Calculated properties

Within PET-OMAD-S (machine-learned potential), orthorhombic Sr3ZrSn2O9 in Cmmm ((010) in-plane biaxial strain of +1%) is found to have a volume of 13.8 Å³/atom.
SnGe3O8 in Cmmm (-4.5% uniaxial strain along [001]) was studied in PET-MAD-S 1.6 (machine-learned potential), where its volume equals 9.9 Å³/atom.
tetragonal In2PAs in P-4m2 (-2% strain applied along the [001] axis) was studied in DFT (PBEsol), where its volume equals 26.6 Å³/atom.
Within PBE+U, Ba2Sr2Ni3F14 in P-62m is found to have a volume of 14.7 Å³/atom.
Measurements on GaSe (P63/mmc) at ambient pressure find a volume of 24.13 Å³/atom (diffraction). Within PBE+D3(BJ), 2H β-gallium monoselenide (under 1.5 GPa) is found to have a volume of 23.5 Å³/atom.
MnCoPtNi in Pmmm (+1.5% biaxial strain in the (001) plane) was studied in DFT (LDA) (remark: doubtful), where its volume equals 11.7 Å³/atom.
cubic K2AgGaCl6 in Fm-3m was studied in SevenNet-0 (machine-learned potential), where its volume equals 26.7 Å³/atom.
tetragonal Ta3Ru2 in P4/mmm ((100) in-plane biaxial strain of -1%) was studied in PET-MAD-S 1.6 (machine-learned potential), where its volume equals 16.1 Å³/atom.
Within PET-OMat-S (machine-learned potential), cubic Be3ZnSe4 in P-43m is found to have a volume of 18.9 Å³/atom.
TaZrS3Te in P3m1 (at 0.5 GPa) was studied in r2SCAN+D3(BJ), where its volume equals 22.7 Å³/atom.
monoclinic WGeSiO6 in P2 was studied in SevenNet-0 (machine-learned potential), where its volume equals 18.4 Å³/atom.
Within DFT (PBE), Ta3CN2 in Amm2 is found to have a volume of 11.8 Å³/atom.
Within PBE+U, GdRh4B4 in P42/nmc is found to have a volume of 11.9 Å³/atom.
Within DFT (PBE), tetragonal Cu2CoSiO4 in I-42m is found to have a volume of 11.4 Å³/atom.
Within SevenNet-l3i5 (machine-learned potential), tetragonal ZrMoS8 in P422 is found to have a volume of 19.7 Å³/atom.
Experiment gives ZnSe (F-43m) a volume of 22.76 Å³/atom (diffraction). zincblende zinc monoselenide in F-43m was studied in DFT (PBE), where its volume equals 23.5 Å³/atom.